First-principles data

DFT-r2SCAN predicts that ScAlWO$_6$ in P$\bar{3}$1c has a volumetric mass density of 6.05 g/cm3, a formation energy with respect to competing phases of 40 meV per atom and a cohesive energy of 6.61 eV/atom.
DFT-r2SCAN predicts that Mn$_2$SnO$_6$ in Pbcn has a B$_0$ of 224 GPa.
r2SCAN+rVV10 predicts that GaAl3Sb4 in I-42m has a net magnetization of 0.0 μB/atom.
DFT-r2SCAN gives LaAuO2 in R-3m a G-modulus of 20 GPa and an elastic modulus of 55 GPa.
DFT-r2SCAN predicts that HfCoGa$_5$ in P4/mmm has a formation enthalpy of -0.3 eV/atom.
DFT-r2SCAN predicts that Sc$_2$Ru$_3$RhAl$_4$ in Amm2 has a B$_0$ of 165 GPa.
r2SCAN+rVV10 gives CdSn$_4$Te$_5$ in Immm a formation enthalpy of -0.3 eV/atom.
HSE06+D3 gives B$_{15}$PN$_{16}$ in P$\bar{3}$m1 a volumetric mass density of 2.15 g/cm3 and a formation energy with respect to competing phases of 77 meV per atom.
r2SCAN+U predicts that La5W2O12 in C2/m has a volumetric mass density of 7.13 g/cm3 and a formation energy with respect to competing phases of 29 meV per atom.
DFT-r2SCAN gives Hf3Nb4C5 in P-1 a B$_0$ of 212 GPa.
DFT-HSE06 gives Ca$_9$Y$_2$O$_{12}$ in C2/m a volumetric mass density of 3.70 g/cm3.
DFT-HSE06 predicts that LiCu4Mg9BeGa5Te20 in I-4 has a calculated fundamental gap including spin–orbit effects of 1.87 eV.
r2SCAN+U gives Ni$_{31}$GeO$_{32}$ in Pm$\bar{3}$m a G-modulus of 103 GPa and an elastic modulus of 266 GPa.
DFT-r2SCAN gives InGaTe$_3$ in Cm a mean atomic volume of 35 Å³/atom.
r2SCAN+rVV10 predicts that PbGe$_6$O$_{14}$ in C2/m has a B$_0$ of 237 GPa.
DFT-r2SCAN gives ThMo6S8 in R-3 a formation enthalpy of -1.1 eV/atom.
DFT-r2SCAN gives MgNiGe$_2$O$_6$ in C2/c a G-modulus of 71 GPa and an elastic modulus of 182 GPa.
r2SCAN+rVV10 gives the (01-11) surface of CaBe2Sb2 in P-3m1 an E$_{surf}$ of 0.5 J m⁻².
DFT-HSE06 predicts that SrPt$_4$P$_6$ in C2/m has a calculated smallest direct gap of 0.66 eV and a calculated fundamental gap including spin–orbit effects of 0.66 eV.
DFT-r2SCAN gives interstitial H in CoNi2PtSi8 in P4/mmm (remark: in a cell of 12 atoms) an E$_b$ of one added H atom of -1.37 eV and a volume change on inserting one H atom of 3.8 Å3.
DFT-r2SCAN gives Rh$_7$CuGe$_8$ in Cm a net magnetization of 0.0 μB/atom.
DFT-r2SCAN gives ZnMnSnO$_4$ in P4$_1$22 a B$_0$ of 155 GPa.
r2SCAN+rVV10 gives SiS$_2$ in Pna2$_1$ a volumetric mass density of 2.38 g/cm3 and a cohesive energy of 4.38 eV/atom. In the lab, SiS2 (Ibam) shows a density of 2020 kg/m³ (298 K) and a cohesive energy of 4.21 eV per atom (heats of formation).
DFT-r2SCAN gives the ThHfN$_2$(0001) surface in R$\bar{3}$m a work function Φ of 3.1 eV.
DFT-r2SCAN predicts that Ni$_3$GeSi$_5$ in P4/nmm has a calculated bandgap of 0.0 eV.
G0W0@HSE06 gives In2SbAs in I-42d (start: HSE06) a minimum direct energy gap E$_g$ from HSE06-based G₀W₀ of 0.33 eV and a minimum direct gap minus fundamental gap (G0W0 on HSE06) of 0.00 eV. Measurements on InAs0.50Sb0.50 (alloy, zinc blende, F-43m) find a band gap of 0.11 eV (film, 5 K, magneto-infrared transmission).
DFT-r2SCAN predicts that Zr2NbN3 in I4/mmm has a net magnetization of 0.0 μB/atom.
HSE06+D3 predicts that a neutral tellurium vacancy in YSiTe$_3$ in P$\bar{3}$1m has a vacancy-induced Δμ$_{tot}$ of 0.00 μB.
DFT-r2SCAN predicts that the Al$_{23}$VTe$_{12}$S$_{24}$(010) surface in P1 has a non-dissociative NH$_3$ adsorption energy with the r2SCAN functional of -2.09 eV.
DFT-r2SCAN predicts that η-Ti$_3$Cr$_3$O has a volumetric mass density of 6.03 g/cm3, a formation energy with respect to competing phases of 98 meV per atom, a cohesive energy of 4.68 eV/atom and an electronic density of states at the Fermi level N(E$_F$) of 0.61 per eV per atom.
r2SCAN+rVV10 gives RbAlTe$_2$ in I4/mcm a B$_0$ of 23 GPa.
DFT-r2SCAN gives TiGe2O6 in Pmn21 a volumetric mass density of 5.51 g/cm3, a formation energy with respect to competing phases of 9 meV per atom and a cohesive energy of 5.59 eV/atom.